{"compound": "HfTi₂NbN₄ (hafnium titanium niobium nitride)", "space_group": "P6̄m2", "method": "PET-OMAD-S (machine-learned potential)", "compression modulus [GPa]": 258}
{"compound": "LaZn intermetallic", "space_group": "Pm3̄m", "system": "at p = 2 GPa", "method": "GGA-PBEsol", "compression modulus [GPa]": 61}
{"compound": "hcp Cd", "method": "GGA-PBEsol", "compression modulus [GPa]": 61, "lab value": "bulk modulus 48 GPa (polycrystal)"}
{"compound": "CdS", "space_group": "P63/mmc", "method": "GGA-PBEsol", "compression modulus [GPa]": 83, "lab value": "CdS (P63mc): bulk modulus 62 GPa"}
{"compound": "Ta", "space_group": "Im3̄m", "method": "GGA-PBEsol", "compression modulus [GPa]": 211, "lab value": "bulk modulus 196.3 GPa"}
{"compound": "Cd₂TeS", "space_group": "Cm", "method": "PET-OMAD-S (machine-learned potential)", "compression modulus [GPa]": 48}
{"compound": "K₂AuP (potassium gold phosphide)", "space_group": "Cmcm", "method": "GGA-PBEsol", "compression modulus [GPa]": 25}
{"compound": "Ba2RuTaO6", "space_group": "Fm-3m", "method": "GGA-PBEsol", "compression modulus [GPa]": 188}